Crystal, Space group, Case, Functional, Remark, Result, experiment
Mg2Cd, Fm-3m, -, DFT-PBEsol, -, mean density of states in a window of roughly ±0.2 eV centred on E_F 0.488 states/eV per atom; average Fermi velocity 9.442 10⁵ m/s; intraband plasma frequency ω_p (isotropic average) 7.180 eV; directionally averaged resistivity–mean free path product 9.955 10⁻¹⁶ Ω m², -
BiSbSe₃, -, "2D slab, under an in-plane biaxial strain of +4%", DFT-r2SCAN, doubtful, EA 5.52 eV, -
InGa₂AlO₆, R3, uniaxial strain ε = -1.5% along [11̄00], SevenNet-0 (machine-learned potential), -, strain energy 1.670 meV atom⁻¹; uniaxial stress σ (positive in tension) -3.412 GPa, -
Pt₃PdGeSi₃, Pm, -, rev-vdW-DF2, -, formation enthalpy -0.55 eV per atom, -
V₃Re₇, P3m1, -, DFT-r2SCAN, -, density ρ 16.72 g/cc; average nearest-neighbor distance 2.674 Å; lattice parameter a 2.754 Å; unit-cell edge length c 22.02 Å; V-site bond length averaged over the 12 nearest neighbours 2.720 Å, -
ZrMoS4, P-6m2, -, GFN1-xTB (tight binding), doubtful: it relaxed to a cell whose proportions differ from the given one's by over 8%, second-order elastic constant C33 75.83 GPa; second-order elastic constant C44 7.26 GPa, -
Mg₃NiCr₈O₁₆, Cm, -, PBE+U, -, highest spin magnetic moment among all atomic sites 2.930 μ_B, -
CdFeOTe, Cmmm, -, DFT-PBEsol, -, mean density of states in a window of roughly ±0.4 eV centred on E_F 0.886 states/eV per atom; highest spin magnetic moment among all atomic sites 2.800 μ_B, -
CsLiH₄SO₅, Cm, under biaxial strain of -1.5% in the (001) plane, HSE06@PBE, -, calculated bandgap energy 5.88 eV, -
TaSbS5, I4mm, -, DFT-r2SCAN, -, mean density of states in a window of roughly ±0.2 eV centred on E_F 0.425 states/eV per atom, -
tetragonal BTO, -, external pressure of 2 GPa, SCAN, -, mean atomic volume 12.8 Å^3/atom, BaTiO3 (P4mm) at ambient pressure: volume 12.86 Å³/atom (diffraction)
Al4B3P7, Cm, +1% biaxial strain in the (001) plane, HSE06@PBE, -, calculated minimum direct energy gap 1.797 eV, -
ordered In₀.₅Ga₀.₅Se, P6̄m2, -, PBE+D3(BJ), -, mean atomic volume 26.9 Å^3/atom, -
CuAu-ordered Al₀.₅Ga₀.₅As, -, under biaxial strain of -3% in the (110) plane, DFT-r2SCAN, -, mean atomic volume 22.0 Å^3/atom, -
ZrPtSe4, P2/m, +3% uniaxial strain along [100], PBE+D3(BJ), -, lattice parameter a 6.065 Å; length of lattice vector b 3.741 Å; unit-cell edge length c 6.001 Å; density ρ 7.354 g/cc; average nearest-neighbor distance 2.585 Å; shortest Zr–X distance (X in the first shell) 2.670 Å, -
Pb₃SnTi₂O₉, P4mm, -, HSEsol, -, calculated minimum direct energy gap 3.349 eV, -